Calculations on Se substituting for S (site 1 of 3) in Ag2CdSiS4 [Pmn21] (1 in 16) with r²SCAN yield a lattice constant a of 7.660 Å, a lattice constant b of 7.074 Å, a lattice constant c of 6.628 Å, a mean distance from the doped site to its nearest neighbour of 2.267 Å and a change in volume per atom of 0.898 %.
As measured, InTe (I4/mcm) has a = 8.444, c = 7.136 Å (B37). With PBEsol, we obtain for InTe (indium monotelluride) [I4/mcm] a lattice constant a of 8.306 Å and a lattice constant c of 7.078 Å.
Calculations on BiSc$_{2}$Ba$_{3}$O$_{9}$ [P$\bar{3}$m1] with r²SCAN yield a lattice constant a of 5.922 Å and a lattice constant c of 7.269 Å.
Calculations on ZnPd$_{4}$Sr$_{2}$P$_{3}$ [C222] with r²SCAN yield a lattice constant a of 6.047 Å, a lattice constant b of 6.072 Å and a lattice constant c of 9.928 Å.
With r²SCAN, we obtain for Hf substituting for Sc in ScPt2Zn3 [P6/mmm] (1 in 6) a lattice constant a of 5.093 Å, a lattice constant c of 4.289 Å, a mean distance from the doped site to its 6 nearest neighbours of 2.924 Å and a change in volume per atom of -0.301 %.
Experimentally, CsCaI3 (Pnma) has a density of 4.1 g/cm³ (single crystal). With HSE06, we obtain for CsCaI$_{3}$ (cesium calcium iodide) [R$\bar{3}$c] a lattice constant a of 8.792 Å, a lattice constant c of 21.07 Å, a density of 3.912 g/cm³, a mean distance to the nearest neighbour of 3.282 Å and a shortest distance between two atoms of 3.123 Å.
Calculations on Cu at the Co position (CuCo) (site 4 of 5) in NiPd$_{2}$Co$_{5}$ [R3m] (Cu doping level: 20%) with PBEsol yield a lattice constant a of 2.563 Å, a lattice constant c of 49.62 Å, a mean distance from the doped site to its 12 nearest neighbours of 2.534 Å and a change in volume per atom of 1.052 %.
As measured, CuErSi (P63/mmc) has a = 4.129, c = 7.299 Å. Calculations on CuErSi [P6$_{3}$/mmc] with PBEsol yield a lattice constant a of 4.090 Å and a lattice constant c of 7.390 Å.
Calculations on P substituting for Se in MgPb4S4Se [C2/m] (1 in 5) with r²SCAN yield a lattice constant a of 13.81 Å, a lattice constant b of 4.119 Å, a lattice constant c of 10.28 Å, a mean distance from the doped site to its 6 nearest neighbours of 2.903 Å and a change in volume per atom of -1.046 %.
With PBEsol, we obtain for Bi at the Zr position (BiZr) in TiZrGe$_{2}$Te$_{2}$ [P4mm] (substitution level 1/4) a lattice constant a of 3.835 Å, a lattice constant c of 8.453 Å, a mean distance from the doped site to its 9 nearest neighbours of 3.069 Å and a change in volume per atom of 3.956 %.
With r²SCAN, we obtain for N at the C position (NC) in In$_{2}$Y$_{6}$C [Fm$\bar{3}$m] (substitution level 1/4) a lattice constant a of 9.785 Å, a mean distance from the doped site to its 6 nearest neighbours of 2.373 Å and a change in volume per atom of -0.750 %.
Calculations on TiMo5PtAl [Pmm2] with r²SCAN yield a lattice constant a of 4.956 Å, a lattice constant b of 5.000 Å, a lattice constant c of 4.969 Å, a density of 10.11 g/cm³, a mean distance to the nearest neighbour of 2.529 Å and a mean distance from Mo to its 14 nearest neighbours of 2.891 Å.